1. Rb3In(OH)6 (R-3c, #167): r2SCAN volume 14 Å^3/atom
2. PrB2O4Cl (P-1, #2): r²SCAN shifted to the HSE06 gap (remark: 4f levels left out) photon energy hν at the 1 per micron onset of direct absorption 6.85 eV, calculated absorption onset relative to the band gap 0.25 eV, photon energy hν at the 10 per micron onset of direct absorption 7.33 eV, linear absorption coefficient (direct transitions, 589 nm) 0.00 per μm, maximum theoretical PV efficiency for a 0.5-micrometer-thick absorber (direct absorption only) 0.0 %
3. Rb4PtO4 (C2/m, #12): r2SCAN volume 21 Å^3/atom
4. Hf6RuAl2 (P-62m, #189): r2SCAN maximum ρλ over the transport axes 25.5 ×10⁻¹⁶ Ω m²
5. ThOSe (P4/nmm, #129): HSE06 calculated smallest valence-to-conduction band separation at the same k-point 1.61 eV, calculated electronic band gap Eg with SOC included 1.36 eV, calculated direct gap Eg,dir with spin-orbit coupling included 1.36 eV [experimental value: band gap = 1.65 eV (single crystal, single-crystal optical absorption)]
6. Ti6TaSn (Amm2): r2SCAN max. atomic-sphere spin moment ms 0.37 μ_B
7. CaPtAg (Imma, #74): r2SCAN volume 20 Å^3/atom
8. NiPd2F9 (P321, #150): HSE06 calculated smallest valence-to-conduction band separation at the same k-point 0.72 eV
9. Pt5InSi (P4/mmm): r2SCAN intraband plasma frequency 4.61 eV, root-mean-square Fermi velocity 5.51 ×10⁵ m/s, ρ0 × λ 14.3 ×10⁻¹⁶ Ω m², minimum unscreened plasma frequency 4.25 eV, ħω_p (max) 4.79 eV, resistivity scaling figure of merit ρλ for the best axis 13.6 ×10⁻¹⁶ Ω m²
10. Y2Mn3FeGe4 (P-4m2, #115): r2SCAN μ_0M_s 0.37 T, spin polarization at EF 12 %
11. C28H34N4 (P-1, #2): r²SCAN+rVV10 shifted to the HSE06 gap refractive index at 589 nm for light polarized at 33° to a 1.57, index of refraction at 589 nm for light polarized 39° from the c-axis 1.83, principal refractive index at 589 nm (40° from b) 2.03
12. La8CO4N3 (R-3m, #166): r2SCAN imaginary dielectric function ε2 (interband only) at 3 eV 2.3, imaginary dielectric function ε2 (interband only) at 5 eV 3.2
13. C10H12N4O4 (P21): r²SCAN+rVV10 b-axis hole effective mass 4.0 m_0, hole effective mass along a* 15 m_0
14. VTc2Se4 (P1): r2SCAN ΔEf -0.7 eV per atom
15. Cs2SnAs2Se9 (P21, #4): r²SCAN+rVV10 ΔEf -0.5 eV per atom
16. RhGeSe (P21, #4): HSE06 calculated electronic band gap 0.7 eV
17. KPt(PO4)2 (P-3): r2SCAN shortest P–O distance 1.49 Å, shortest Pt–O distance 1.96 Å, shortest K–O distance 2.92 Å
18. Ba6Ge2O (P21/c, #14): r2SCAN electron count per formula unit in the interstitial region 0.54
19. AgAlTe2 (I-42d, #122): r²SCAN+rVV10 bulk modulus K 50 GPa
20. VPd5Cu4 (Pmma): r2SCAN volume 13 Å^3/atom
21. CmPd3 (Pm-3m, #221): r2SCAN volume 18 Å^3/atom
22. Hf4AuZnN2 (P-6m2, #187): r2SCAN imaginary dielectric function ε2 (interband only) at 3 eV 12, imaginary dielectric function ε2 (interband only) at 5 eV 5.1
23. Sc6AgZn3 (P21/m, #11): r2SCAN ΔEf -0.2 eV per atom
24. YCuSn (Pnma, #62): r2SCAN electric field gradient Vzz at Sn 6.00 ×10²¹ V/m², (Vxx − Vyy)/Vzz at the Sn site 0.26
25. MgWO4 (C2/c, #15): r2SCAN (remark: elastically unstable) elastic constant C46 -22.5 GPa
26. La3InSn4 (Fmm2, #42), 119Sn Mössbauer resonance: r2SCAN average isomer shift relative to CaSnO3 or SnO2 2.11 mm/s
27. K3PaGe2Se6 (C2/m, #12): r²SCAN + spin-orbit coupling valence-band spin-splitting energy 0.00 meV, coefficient α of the SOC-induced valence-band spin splitting 0.00 eV Å, conduction-band spin splitting Δc 0.00 meV, conduction-band spin-splitting constant α 0.00 eV Å
28. Ca2PdAl3 (R-3m, #166): r2SCAN spectral extent of optical hyperbolicity 0.00 eV, average imaginary part of the interband relative permittivity (800–2500 nm) 35
29. NaAg2AlF6 (R-3): r2SCAN average Bader volume of Na 7.4 Å3, average Bader volume of Ag 18.6 Å3, average Bader volume of Al 3.0 Å3, average Bader volume of F 12.7 Å3
30. CeHBrCl (P63mc): r²SCAN+rVV10 electron effective mass in the ab plane 23 m_0
31. C10H8MnO6 (C2/c): r²SCAN+rVV10 dE_g/dP 75.2 meV/GPa, calculated slope of Eg versus the natural logarithm of volume -0.78 eV, calculated hydrostatic deformation potential of the lowest direct gap (dE/d ln V) -0.78 eV, log-log slope of magnetic moment versus volume 0.06, modulus of hydrostatic compression 10.3 GPa
32. B27 YCu: r2SCAN G 24.8 GPa, elastic modulus 66.8 GPa, Poisson's coefficient ν 0.35, density 5.89 g cm⁻³, modulus of hydrostatic compression 71.9 GPa, universal anisotropy factor AU 0.34 [experimental value: YCu (Pm-3m): Poisson's ratio = 0.3 (from measured elastic constants), bulk modulus = 70.1 GPa (single crystal, from measured single-crystal elastic constants)]